Within PBEsol, TiNbAl₂ (I4/mmm, tetragonal) is found to have an enthalpy of formation of -0.4 eV/atom. Within PBEsol, ScPt2 (Fd-3m) is found to have a frequency of the lowest Γ-point optical mode (negative values denote imaginary frequencies) of -58.46 cm-1. Within PBEsol, B3 AlP is found to have a V/N of 20 Å3/atom. ordered AlAs₀.₅P₀.₅ (P4̄m2, tetragonal) (2/2 superlattice) was studied in PBEsol, where its mean κ_lat (T = 300 K) equals 38.52 W m⁻¹ K⁻¹, its lattice thermal conductivity κ⊥ (normal to c) at 300 K equals 44.03 W m⁻¹ K⁻¹, its lattice thermal conductivity κL along c at 300 K equals 27.50 W m⁻¹ K⁻¹ and its directionally averaged lattice thermal conductivity at 300 K without isotope scattering equals 38.52 W m⁻¹ K⁻¹. Within PBEsol, D022 VAl₃ (I4/mmm, tetragonal) is found to have a lattice parameter a of 3.739 Å, a lattice constant c of 8.249 Å, a theoretical density of 3.797 g/cc, an average nearest-neighbor distance ⟨dNN⟩ of 2.644 Å and a mean V–neighbor distance (12 nearest neighbors) of 2.737 Å. Measurements on it find a = 3.78, c = 8.321 Å (diffraction). MgZn₂O₃ (P3m1, trigonal) (+1.5% strain applied along the [0001] axis) was studied in PBEsol, where its c33 equals 231.7 GPa, its c44 equals 33.93 GPa, its elastic strain energy equals 1.197 meV/atom, its uniaxial stress σ (positive in tension) equals 2.697 GPa, its Poisson's ratio (Voigt–Reuss–Hill average) equals 0.359 and its longitudinal wave velocity of the polycrystalline aggregate equals 6.317 km/s. Within PBEsol, rock-salt CaS (Fm-3m) (+2% uniaxial strain along [001]) is found to have a theoretical density of 2.645 g/cc, an average nearest-neighbor distance ⟨dNN⟩ of 2.808 Å, a minimum distance from Ca to its nearest neighbors of 2.808 Å, a largest Ca–ligand distance in the first coordination shell of 2.872 Å and an average strain perpendicular to the loading direction of -0.277 %. Experimentally, unstrained CaS (oldhamite, Fm-3m) has a density of 2.59 g/cm³ (calculated from X-ray cell). half-Heusler TiNiGe (F4̄3m, cubic) was studied in PBEsol, where its V/N equals 15 Å3/atom. Within mBJ, zinc blende ZnS ([111] axis strained by -2.4%, remaining dimensions unchanged) is found to have a calculated bandgap energy of 3.8 eV. As measured, unstrained ZnS (sphalerite, F-43m) has a band gap of 3.7 eV (0 K). Within rev-vdW-DF2, tetragonal TiH₂ is found to have an enthalpy of formation of -0.5 eV/atom. Experimentally, it has a formation enthalpy of -0.4985 eV/atom (298.15 K). ordered ZnS₀.₅Te₀.₅ (R3m, rhombohedral) (-1% strain applied along the [0001] axis) was studied in PBEsol, where its hole conductivity effective mass (directional harmonic mean) equals 0.195 m₀, its G_Hill equals 27.38 GPa, its VRH Young's modulus equals 71.59 GPa, its c11 equals 103.3 GPa and its c12 equals 40.65 GPa. MgZnSSe (P3m1) (at 3 GPa) was studied in HSE06@PBE, where its calculated bandgap energy equals 2.9 eV.